Computed values

## bismuthinite (Bi2S3), biaxially strained by -2.4% in the (001) plane
PBE+D3 results
calculated direct band gap: 1.357 eV
experiment: Bi2S3 (Pnma): smallest direct gap = 1.7 eV (electrodeposited film)

## CdZn3S2Te2 [Cmm2, No. 35], biaxially strained by +1% in the (010) plane
r2SCAN results
calculated direct band gap: 1.195 eV

## PtSe2, 2D sheet
PBEsol results
calculated direct band gap: 1.544 eV

## HfSnO4 [Imma]
PBE results
calculated direct band gap: 2.378 eV

## ScAlN2 [C2/m], -3% uniaxial strain along [001], other dimensions held
optB86b-vdW results
calculated direct band gap: 1.568 eV

## Sb4AlGaN6 [Cm, No. 8]
HSE03 results
calculated direct band gap: 1.815 eV

## ordered W0.5Mo0.5S2 [C2/m, No. 12], at p = 3 GPa
r2SCAN+D3(BJ) results
calculated direct band gap: 1.724 eV
experiment: W0.5Mo0.5S2 (alloy, 2H, P63/mmc) at ambient pressure: smallest direct gap = 1.94 eV (80 K, reflectance spectroscopy)

## sanmartinite (ZnWO4)
HSE06@PBE results
calculated direct band gap: 4.700 eV

## hexagonal La2O3 [P-3m1], at 3 GPa
HSE06@PBE results
calculated direct band gap: 5.876 eV
experiment: La2O3 (C-form, Ia-3): optical gap = 5.6 eV (film, onset of strong absorption, UV absorption edge)

## ordered CdS0.5Se0.5 [C2/m, No. 12], biaxially strained by -0.75% in the (100) plane
PBE results
remark: doubtful: the gap is so narrow that the bands may be crossed or inverted
calculated direct band gap: 0.397 eV

## InI, 2D sheet
r2SCAN results
calculated direct band gap: 2.309 eV

## ScAlO3 [R32, No. 155], [0001] axis strained uniaxially by +2.4%
HSE06 results
calculated direct band gap: 6.485 eV